Crystal, Symmetry, Case, Theory, Remark, Result, measured
tetragonal Ni2PbPt, I-4m2, -, MACE-MPA-0 (machine-learned potential), -, cell volume per atom 15.2 Å³/atom, -
tetragonal Al3NiRu4Ti2, P4mm, -, LDA, -, DOS within ~0.2 eV of EF 0.470 states/eV per atom, -
MgZn2Se3, P31m, -, MN12-SX, -, calculated band-gap energy 2.66 eV, -
monoclinic BNaO2, Cc, -, evGW0@r²SCAN, -, calculated band-gap energy 7.74 eV, -
rhombohedral RbS2Y, R-3m, at a pressure of 2 GPa, PBEsol, -, "minimum optical phonon frequency ω_min at the Γ point (imaginary modes negative) 86.19 cm⁻¹; lattice thermal conductivity (κxx + κyy + κzz)/3 at 300 K 5.391 W/(m K); lattice thermal conductivity perpendicular to the c axis at 300 K 5.934 W/(m K); κL along the c axis at 300 K 4.307 W/(m K); isotopically pure lattice thermal conductivity κ_pure at 300 K, averaged over x, y and z 5.457 W/(m K)", -
Ga2O3, R-3, at 3 GPa, r2SCAN, -, a-axis lattice constant 5.004 angstrom; cell parameter along the c axis 13.74 angstrom; density ρ 6.267 g/cm^3; mean nearest-neighbour distance 1.901 angstrom; minimum distance from Ga to its nearest neighbors 1.881 angstrom; maximum distance from Ga to its first-shell neighbors 1.981 angstrom, "Ga2O3 (α, R-3c) at ambient pressure: density = 6.4 g/cm³"
HfPtZn4, P6/mmm, -, N12-SX, -, DOS within ~0.2 eV of EF 0.202 states/eV per atom, -
tetragonal MoV, P4/nmm, -, MACE-MPA-0 (machine-learned potential), -, Voigt–Reuss–Hill shear modulus 70.31 GPa; Young's modulus (Voigt–Reuss–Hill average) 193.3 GPa; elastic stiffness constant C11 436.2 GPa; elastic stiffness constant C12 161.7 GPa; elastic stiffness constant C13 170.7 GPa; elastic stiffness constant C33 438.3 GPa, -
Mg4ZnO5, R3m, -, HSE06, -, cell volume per atom 11.9 Å³/atom, -
trigonal CrS4Se2W2, P3m1, -, HSE06, -, me* 1.13 m_0, -
CsRb2K3TeS2Se3, P1, -, HISS, -, longitudinal wave velocity of the polycrystalline aggregate 2.855 km s⁻¹; polycrystalline shear wave velocity 1.564 km s⁻¹; elastic Debye temperature θD 154.1 K, -
1T-NbSe2, P-3m1, at a pressure of 8 GPa, HSE06+D3(BJ), -, cell volume per atom 18.1 Å³/atom, NbSe2 (P-6m2) at ambient pressure: volume = 22.24 Å³/atom (diffraction)
Mg2SeTe, P4/mmm, -, PBEsol, -, bulk modulus B 56 GPa, -
HfNCl, R-3m, -, r2SCAN, without LO-TO splitting, highest Γ-point phonon frequency 627 cm⁻¹, highest zone-centre phonon = 633 cm⁻¹ (Raman spectroscopy)
orthorhombic BaBe2Ca3N4, Amm2, -, PBEsol, -, calculated band-gap energy 0.37 eV, -
rhombohedral Ta2W5, R-3m, -, r2SCAN, -, cell volume per atom 16.4 Å³/atom, -